Simulation summary

Q: What does MACE-MPA-0 (machine-learned potential) give for LaH3 (No. 225) (+1% uniaxial strain along [110])?
A: The lowest optical-branch frequency at the BZ center (negative for an imaginary mode) is 359.1 cm^-1.

Q: What does SevenNet-0 (machine-learned potential) give for TiTaRu2 (No. 225) (at 12 GPa)?
A: The lowest optical-branch frequency at the BZ center (negative for an imaginary mode) is 98.11 cm^-1.

Task: estimate the PBEsol result for In2PAs (P-4m2) (+1.5% uniaxial strain along [001]).
Answer: lowest optical-branch frequency at the BZ center (negative for an imaginary mode) 58.68 cm^-1

Q: What does PET-MAD-S 1.6 (machine-learned potential) give for PdGa2 (I4/mcm)?
A: The lowest optical-branch frequency at the BZ center (negative for an imaginary mode) is 75.23 cm^-1.

Task: estimate the PET-MAD-S 1.6 (machine-learned potential) result for W2Mo (No. 164).
Answer: lowest optical-branch frequency at the BZ center (negative for an imaginary mode) 159.3 cm^-1

Q: What does Stillinger-Weber (force field) give for wurtzite ZnSe (No. 186) (+1.2% biaxial strain in the (10-10) plane)?
A: The lowest optical-branch frequency at the BZ center (negative for an imaginary mode) is 79.81 cm^-1.

Q: What does PET-OMat-S (machine-learned potential) give for EuSrVO4 (I4mm)?
A: The lowest optical-branch frequency at the BZ center (negative for an imaginary mode) is 76.36 cm^-1.

Q: What does GFN1-xTB (tight binding) give for Al4P2AsSb (R3m) (on the lattice of Ga4P2AsSb)?
A: The lowest optical-branch frequency at the BZ center (negative for an imaginary mode) is 35.31 cm^-1.

Q: What does LDA give for cubic perovskite LiBaF3?
A: The lowest optical-branch frequency at the BZ center (negative for an imaginary mode) is 153.4 cm^-1, the mean high-frequency relative permittivity is 2.727, the static refractive index n(0) averaged over directions is 1.651 and the linear birefringence (e-ray index minus o-ray index) is 0.000.
In the lab, LiBaF3 (Pm-3m) shows a refractive index of 1.544 (powder, at 589 nm, grain immersion).

Q: What does PBEsol give for Sr2H2ClBr (No. 99) (at 12 GPa)?
A: The lowest optical-branch frequency at the BZ center (negative for an imaginary mode) is 109.5 cm^-1, the mean high-frequency relative permittivity is 4.361, the static refractive index n(0) averaged over directions is 2.088 and the linear birefringence (e-ray index minus o-ray index) is 0.014.

Task: estimate the PBE result for a sheet of ZrSSe (on the lattice of SnSSe).
Answer: lowest optical-branch frequency at the BZ center (negative for an imaginary mode) 104.1 cm^-1

Q: What does PET-OMat-S (machine-learned potential) give for NiZn4 (No. 139)?
A: The lowest optical-branch frequency at the BZ center (negative for an imaginary mode) is 72.76 cm^-1.

Task: estimate the RPBE result for PtPdCl8 (No. 44).
Answer: lowest optical-branch frequency at the BZ center (negative for an imaginary mode) 24.46 cm^-1

Q: What does PBEsol give for MgAg3 (P63/mmc) (on the lattice of MgCd3)?
A: The lowest optical-branch frequency at the BZ center (negative for an imaginary mode) is 59.29 cm^-1.

Task: estimate the PET-OMAD-S+D3(BJ) (machine-learned potential) result for W2S3Se (No. 25).
Answer: lowest optical-branch frequency at the BZ center (negative for an imaginary mode) 31.02 cm^-1

Q: What does PBEsol give for GaAl5P3As3 (P3m1) (+2% biaxial strain in the (0001) plane)?
A: The lowest optical-branch frequency at the BZ center (negative for an imaginary mode) is 48.97 cm^-1.

Task: estimate the GFN1-xTB (tight binding) result for wurtzite InN (No. 186) (+3% biaxial strain in the (10-10) plane, other dimensions held).
Answer: lowest optical-branch frequency at the BZ center (negative for an imaginary mode) 70.00 cm^-1

Task: estimate the SevenNet-l3i5 (machine-learned potential) result for Sc2YN3 (No. 164).
Answer: lowest optical-branch frequency at the BZ center (negative for an imaginary mode) 142.7 cm^-1

Task: estimate the PET-OMat-S (machine-learned potential) result for ScIn2Al2N5 (No. 12).
Answer: lowest optical-branch frequency at the BZ center (negative for an imaginary mode) -213.1 cm^-1

Q: What does MACE-MPA-0 (machine-learned potential) give for ZrHf2O6 (No. 21)?
A: The lowest optical-branch frequency at the BZ center (negative for an imaginary mode) is -35.05 cm^-1.

Q: What does PBEsol give for Al3Mn (No. 221)?
A: The lowest optical-branch frequency at the BZ center (negative for an imaginary mode) is 203.8 cm^-1.

Q: What does PET-OMat-S (machine-learned potential) give for TiWCo6 (No. 123)?
A: The lowest optical-branch frequency at the BZ center (negative for an imaginary mode) is 134.9 cm^-1.

Q: What does PET-OMat-S (machine-learned potential) give for MnRu6Al (No. 123)?
A: The lowest optical-branch frequency at the BZ center (negative for an imaginary mode) is 80.25 cm^-1.

Q: What does LDA give for Mg2ZnO3 (No. 164) (+2.4% biaxial strain in the (0001) plane)?
A: The lowest optical-branch frequency at the BZ center (negative for an imaginary mode) is 137.6 cm^-1, the mean high-frequency relative permittivity is 3.697, the static refractive index n(0) averaged over directions is 1.923 and the linear birefringence (e-ray index minus o-ray index) is -0.039.